Computed values

Formula & Symmetry & Case & Method & Remark & Result & observed \\
\hline
Ba$_4$P$_2$O & #139 & - & r2SCAN+rVV10 & - & heat of formation -1.71 eV atom⁻¹ & - \\
ScGa & Pm-3m & - & r²SCAN & - & mass per unit volume 5.11 g cm⁻³; atomization energy per atom 4.06 eV atom⁻¹; Fermi-level density of states 0.396 per eV per atom & - \\
1T-zirconium disulfide & - & NSP calculation & r2SCANh & - & average volume per atom 23.9 Å³ per atom & - \\
AuSrBaN & #63 & (010) slab & r²SCAN & - & valence band maximum below the vacuum level 3.73 eV & - \\
sodium tetratellurite & #2 & (010) slab & r²SCAN & - & E$_{surf}$ 0.22 J/m^2 & - \\
P$_4$O$_7$Se & #2 & (1$\bar{1}$1) slab & r2SCAN+D4 & - & E$_{surf}$ 0.13 J/m^2 & - \\
Ga$_2$Mn$_3$O$_8$ & #12 & - & r²SCAN & - & B$_0$ 134 GPa & - \\
Pt$_6$NaGe$_4$ & #187 & wavelength: 633, thickness: 10 & r2SCAN, for the best-conducting or the mean polarisation & above a zero of ε1 at 0.90 eV that is too damped to count & first plasmon energy E$_p$ (best-conducting or mean polarisation) 17.06 eV & - \\
BaMg2S3 & Cmcm & - & derived from r2SCAN and from the RPA on formation and cohesion (on r2SCAN's orbitals) & - & RPA heat of formation per unit volume 10.79 kJ/cm³ & - \\
WZn$_3$N$_4$ & #31 & - & AFQMC on the volume (with the RPA's size correction) & - & AFQMC bulk modulus 146.4 GPa; AFQMC equilibrium volume 12.32 Å³ per atom; relative AFQMC correction to the equilibrium volume 1.1 % & - \\
C$_6$O$_3$N$_6$ & #4 & - & r2SCAN+D4 & - & magnetic moment 0.00 Bohr magnetons per atom & - \\
Al$_2$CaSi$_2$ & #164 & - & r²SCAN & - & modulus of elasticity in shear 47.4 GPa; Young's modulus 115 GPa & - \\
stillwellite-type barium borophosphate & - & - & r2SCAN0 & - & computed band-gap energy 8.76 eV & - \\
Sc$_2$LiO$_3$ & #12 & - & r²SCAN & - & heat of formation -3.18 eV atom⁻¹ & - \\
SnPdPr & #62 & - & r²SCAN & - & mass per unit volume 8.48 g cm⁻³; energy relative to competing phases -43 meV atom⁻¹; Fermi-level density of states 0.65 per eV per atom & - \\
Sn$_2$Cu$_2$Sr & #139 & - & r²SCAN & - & magnetic moment 0.00 Bohr magnetons per atom & - \\
ZnMg$_2$Se$_2$S & #36 & - & HSE & - & computed minimum direct band gap 3.54 eV & - \\
CuZnP2O7 & C2 & - & r2SCAN+U & - & mass per unit volume 4.22 g cm⁻³; energy relative to competing phases 14 meV atom⁻¹ & - \\
antimony trifluoride & #40 & - & r2SCAN+rVV10 & - & mass per unit volume 4.80 g cm⁻³; energy relative to competing phases -81 meV atom⁻¹; atomization energy per atom 3.84 eV atom⁻¹ & density = 4.379 g/cm³ (orthorhombic, 294 K), cohesive energy = 3.66 eV per atom (heats of formation) \\
cubic aluminum arsenide & - & - & HSE & - & computed minimum direct band gap 2.87 eV; computed electronic band gap E$_g$ with SOC included 1.99 eV & smallest direct gap = 2.9 eV (zinc blende, photoresponse of surface barrier contact), band gap = 2.16 eV (298 K) \\
Fe3Rh & P4/mmm & - & r²SCAN & - & modulus of elasticity in shear 93 GPa; Young's modulus 241 GPa & - \\
Co$_2$Mg$_3$Dy$_4$ & #10 & (10$\bar{2}$) slab & r²SCAN & - & electron work function 3.08 eV & - \\
TaHf$_5$C$_6$ & #12 & - & r²SCAN & - & magnetic moment 0.00 Bohr magnetons per atom & - \\
SrO2 & Immm & (201) surface & r²SCAN & - & E$_{surf}$ 0.48 J/m^2 & - \\
rhombohedral Mg2 Mn1 O6 W1 & R3 & - & HSE & - & heat of formation -2.40 eV atom⁻¹ & - \\
CuZr$_2$Ge$_4$ & #38 & (102) slab & r²SCAN & - & E$_{surf}$ 0.62 J/m^2 & - \\
Ra2NF & R-3m & - & the RPA on the bulk modulus (on r2SCAN's orbitals) & - & random phase approximation (RPA) bulk modulus B 46.4 GPa & - \\
ordered Ba$_{0.5}$Sr$_{0.5}$O & #227 & - & r²SCAN & - & average volume per atom 19.2 Å³ per atom & - \\
FeTiGe & #189 & - & r²SCAN & - & mass per unit volume 6.93 g cm⁻³; energy relative to competing phases 17 meV atom⁻¹; atomization energy per atom 4.91 eV atom⁻¹; Fermi-level density of states 0.51 per eV per atom & - \\
tetragonal Ce1 Ge2 Pd2 & I4/mmm & - & r²SCAN & - & maximum on-site magnetic moment 0.96 μ_B; μ_0M_s 0.00 T; magnitude of the spin polarisation of the Fermi-level density of states 0.00 %; min(E$_{non}$-FM) − E$_{FM}$ -23 meV per magnetic atom & ordered moment = 0.85 μB (ThCr2Si2-type tetragonal, powder, for Ce, 1.8 K, neutron diffraction) \\
La$_3$SbN$_2$ & #59 & - & r2SCAN+rVV10 & - & B$_0$ 74 GPa & - \\
NaKSe$_3$ & #36 & (010) slab & r²SCAN & - & valence band maximum below the vacuum level 3.58 eV & - \\